{"compound": "aluminum nitride (AlN)", "method": "HSE06@PBE", "calculated minimum vertical band gap [eV]": 5.523, "lab value": "band gap = 6.2 eV (wurtzite, 300 K, direct)"}
{"compound": "beta-cristobalite SiO2 (110)", "space_group": "I-42d, #122", "system": "10.6 Å thin film", "method": "r²SCAN+D4", "calculated minimum vertical band gap [eV]": 4.403, "lab value": "bulk SiO2 (P42/mnm): optical gap = 8.75 eV (single crystal, 290 K, optical absorption threshold)"}
{"compound": "hexagonal ZnSe", "method": "HSE06@PBE", "calculated minimum vertical band gap [eV]": 2.430, "lab value": "band gap = 2.8 eV (wurtzite, 300 K, direct)"}
{"compound": "Ga2Al2P3Cl3", "system": "(100) film, about 10 Å thick (on the ordered crystal's own axes), with Sb for the outermost P", "method": "LAK", "calculated minimum vertical band gap [eV]": 1.813}
{"compound": "ordered Ge0.5Si0.5O2 (010)", "space_group": "Cmmm, #65", "system": "12.2 Å thin film", "method": "HSE03", "calculated minimum vertical band gap [eV]": 3.935}
{"compound": "rutile TiO2 (100)", "space_group": "P42/mnm, #136", "system": "4.6 Å thin film", "method": "GGA-PBEsol", "calculated minimum vertical band gap [eV]": 3.270, "lab value": "bulk TiO2 (rutile, P42/mnm): smallest direct gap = 3.2 eV"}
{"compound": "rock-salt CsF", "space_group": "Fm-3m", "method": "GGA-PBEsol", "calculated minimum vertical band gap [eV]": 5.652}
{"compound": "hieratite (K2SiF6)", "system": "(110) facet, 8.8 Å thin film", "method": "HSE06@PBE", "calculated minimum vertical band gap [eV]": 8.762, "lab value": "bulk K2SiF6 (Fm-3m): optical gap = 9.6 eV (powder, 7.3 K, exciton peak in synchrotron VUV luminescence excitation spectrum)"}